Formula	Space group	System	Functional	Remark	Average volume per atom [Å³/atom]	observed
orthorhombic SnIrHf	Pnma	-	r2SCAN	-	19.3	-
hexagonal ordered InSe₀.₅S₀.₅	P6̄m2	+1% biaxial strain in the (0001) plane	LDA	-	26.6	-
3C-silicon carbide	-	-	WC	-	10.5	volume 10.35 Å³/atom (diffraction)
orthorhombic ordered Si₀.₇₅Ge₀.₂₅C	Amm2	-	r²SCAN0	-	11.0	-
FePd	Pm-3m	-	PBEsol	not the ground state	13.6	-
wurtzite-stannite copper zinc silicon selenide	-	-	SevenNet-0 (machine-learned potential)	-	21.9	-
hexagonal Hg₅Cd	P6̄2m	-	BEEF-vdW	-	35.3	-
tetragonal ScBaSiF	P4/nmm	-	r2SCAN	-	25.2	-
tetragonal ordered AgBr₀.₅I₀.₅	P4/mmm	-	PET-OMat-S (machine-learned potential)	-	27.1	-
tetragonal Ba₅As₂OTe	P4/mmm	-	LAK	-	37.5	-
monoclinic CuLaMgAsP	Cm	-	PBEsol	-	20.9	-
monoclinic PtPdFe₂Te₈	C2/m	+1% biaxial strain in the (001) plane	PBEsol	-	23.5	-